Compound	Space group	System	Theory	Result	measured
Pb4ZnS3Se2	I4mm, tetragonal	keeping the Pb4CdS3Se2 lattice	HSE06	calculated Eg (direct) 1.545 eV	-
Ca2Ga2O5	Ima2, orthorhombic	under uniaxial strain of +2.4% in the [010] direction	r2SCAN	calculated Eg (direct) 2.738 eV	-
Cs3K2AgSb2	R-3m	-	r2SCAN+D3(BJ)	calculated Eg (direct) 1.748 eV	-
SnGeSi4	Cm, monoclinic	-	r2SCAN	calculated Eg (direct) 0.871 eV	-
Ge2S3H2	R-3, rhombohedral	+1.5% equibiaxial strain in (0001), other strain components zero	LDA	calculated Eg (direct) 2.512 eV	-
Al2S3	Cm, monoclinic	-	GLLB-SC	calculated Eg (direct) 3.835 eV	Al2S3 (P61): band gap 4.1 eV
C14H8Se2	P21/c, monoclinic	-	DD-r2SCANH	calculated Eg (direct) 4.208 eV	-
CdHgSeTe	R3m	-	PBE0	calculated Eg (direct) 0.761 eV	-
Cs2UO2Cl4	C2/m, monoclinic	+0.75% equibiaxial strain in (001)	HSE06	calculated Eg (direct) 4.226 eV	-
Cs2AlGaC4O12	P-1, triclinic	under uniaxial strain of -1% in the [100] direction	HSE06	calculated Eg (direct) 6.200 eV; median optical transition energy E_med 14.82 eV	-
O2BrF	Cc, monoclinic	-	HSE06+D3	calculated Eg (direct) 4.575 eV	-
Pb2GeS4	P21/m, monoclinic	-	LDA	calculated Eg (direct) 1.351 eV	Pb2GeS4 (α, monoclinic, P21/c): band gap 2.29 eV
beta-GaSe	-	under uniaxial strain of +0.5% in the [0001] direction	B3LYP	calculated Eg (direct) 2.221 eV; median optical transition energy E_med 5.911 eV	unstrained GaSe (P63/mmc): smallest direct gap 1.97 eV (powder, diffuse reflectance)
LiLuCl4	I41/a, tetragonal	+2.4% equibiaxial strain in (100)	HSE06	calculated Eg (direct) 6.292 eV	-
Ba2BiBr	R-3m, rhombohedral	-	TASK	calculated Eg (direct) 2.155 eV	-
Sn2PtS6	P-3m1, trigonal	-	HSE06	calculated Eg (direct) 2.376 eV	-
sulvanite Cu3VS4	P-43m, cubic	-	DD-r2SCANH	calculated Eg (direct) 2.458 eV	-
Cu2InAlO4	P2/m, monoclinic	4.5 GPa	GW (G0W0@PBE)	calculated Eg (direct) 2.514 eV	-
Bi3SbV4O16	P2, monoclinic	+1.6% equibiaxial strain in (100)	vdW-DF-C09	calculated Eg (direct) 2.018 eV	-
NaKIn2O2	Cm, monoclinic	-	MS-PBEl	calculated Eg (direct) 0.801 eV	-
KCO2H	Cmcm, orthorhombic	+2% equibiaxial strain in (100)	r2SCANh	calculated Eg (direct) 5.746 eV; median optical transition energy E_med 14.32 eV	-
C6H15N3O7	P21	-	optB86b-vdW	calculated Eg (direct) 3.586 eV	-
Sc4Li4Te7Se	R3m, rhombohedral	-	r2SCANh	calculated Eg (direct) 1.389 eV	-
spinel CdIn2O4	Fd-3m, cubic	12 GPa	HSE06	calculated Eg (direct) 2.932 eV	-